HSE06@PBE gives trigonal ordered In₀.₂₅Ga₀.₇₅Te [P3m1, #156] (under uniaxial strain of -1% in the [11̄00] direction) a theoretical lowest direct bandgap of 0.902 eV.

PBE+SOC predicts that trigonal HfTiCN [P3m1, #156] has a DOS within ~0.2 eV of E_F of 0.402 states/eV per atom and a Fermi-surface average of v_F of 3.990 10⁵ m/s.

DFT (PBEsol) predicts that tetragonal ordered Mg₀.₂₅Zn₀.₇₅O [I4̄2m, #121] has a volume of 12 A^3/atom.

PET-OMat-S (machine-learned potential) predicts that PtPdSn8 [C222] (-1% uniaxial strain along [100]) has a volume of 25 A^3/atom.

rigid-ion Morse (force field) predicts that trigonal ordered Mg₀.₅Zn₀.₅O [P3m1, #156] (under uniaxial strain of -1% in the [0001] direction) has a lowest q = 0 optical phonon frequency ν_opt (minus sign if imaginary) of 140.0 cm-1.

SevenNet-0+D3(BJ) (machine-learned potential) gives monoclinic ordered Mg₀.₂₅Cd₀.₅Hg₀.₂₅Te [Pm, #6] (remark: without LO-TO splitting) a highest Γ-point phonon frequency of 252 cm-1.

DFT (r2SCAN) gives orthorhombic WO₃ [Cmcm, #63] (uniaxially strained by +3.6% along [001], zero transverse strain) a strain energy per atom of 23.68 meV per atom and a uniaxial tensile stress (negative in compression) of 15.34 GPa.

EAM (force field) predicts that hexagonal TiAl [P6̄m2, #187] (-1% biaxial strain parallel to (0001)) has a volume of 17 A^3/atom.

DFT (PBE) predicts that rhombohedral GaSbAs₂ [R3m, #160] (remark: without LO-TO splitting) has a highest Γ-point phonon frequency of 210 cm-1.

DFT (PBE) gives trigonal ordered Cd₀.₅Zn₀.₅Te [P3m1, #156] (-2.4% biaxial strain parallel to (0001)) (remark: without LO-TO splitting) a highest Γ-point phonon frequency of 168 cm-1.

DFT (PBEsol) predicts that trigonal Ag₂AuAl [P3m1, #156] (P = 2.5 GPa) has a DOS within ~0.2 eV of E_F of 0.195 states/eV per atom and a Fermi-surface average of v_F of 10.72 10⁵ m/s.

CHGNet 0.3.0 (machine-learned potential) gives rhombohedral Al₄C₃ (+1.5% biaxial strain parallel to (0001)) (remark: without LO-TO splitting) a highest Γ-point phonon frequency of 733 cm-1. When Al4C3 (R-3m) is measured, the highest zone-centre phonon is 864 cm⁻¹ (the highest of six Raman-active modes, at room temperature, by Raman spectroscopy, on a powder).

PBE0@PBE predicts that a 2D sheet of BiSbSe₃ has a theoretical VBM–CBM gap of 1.6 eV.

DFT (r2SCAN) predicts that orthorhombic ordered Ba₀.₅Sr₀.₅HfO₃ [Cmmm, #65] has an E_f of -3.6 eV atom⁻¹.

DFT (LDA) gives tetragonal Ag₂GaVTe₄ [I4̄, #82] an E_f of -0.1 eV atom⁻¹.

DFT (PBEsol) predicts that orthorhombic RbNb₂O₅ [Cmmm, #65] has a DOS within ~0.2 eV of E_F of 0.209 states/eV per atom.

PBE0 predicts that monoclinic CaMgZnN₂ [P2/c, #13] has a theoretical VBM–CBM gap of 3.1 eV. Experimentally, CaMgZnN2 (alloy, P-3m1) has a band gap of 2.45 eV (300 K, band-to-band photoluminescence peak).

DFT (PBEsol) gives rhombohedral Li₂Mg₂CO [R3m, #160] a shear modulus (VRH average) of 50.89 GPa, a Hill-averaged Young's modulus of 125.3 GPa, an elastic stiffness c11 of 151.3 GPa, an elastic stiffness c12 of 47.01 GPa, an elastic stiffness c13 of 46.20 GPa and an elastic stiffness c33 of 121.4 GPa.

HSE06@PBE predicts that monoclinic ordered Hf₀.₅Zr₀.₅SSe [Pm, #6] (under uniaxial strain of +1.6% in the [010] direction) has a theoretical VBM–CBM gap of 1.3 eV.

DFT (r2SCAN) gives TaVO4 [Cmmm] an E_f of -2.9 eV atom⁻¹.

WC gives tetragonal Pb₂TiNbO₆ [P4/mmm, #123] (P = 10 GPa) a DOS within ~0.2 eV of E_F of 0.221 states/eV per atom.

DFT (LDA) predicts that monoclinic ordered Sc₀.₂₅Ga₀.₅Al₀.₂₅N [Cm, #8] (remark: doubtful: it includes the strain energy of another functional's geometry) has an E_f of -1.3 eV atom⁻¹.

MACE-MPA-0 (machine-learned potential) gives brunogeierite (GeFe₂O₄) (P = 12 GPa) a volume of 11 A^3/atom. Experiment gives GeFe2O4 (Fd-3m) at ambient pressure a volume of 10.63 Å³/atom (diffraction).

PBE+D3(BJ) predicts that monoclinic Br₂Cl₃F₃ [Cm, #8] (remark: doubtful) has an effective mass of electrons of 1.63 m_0.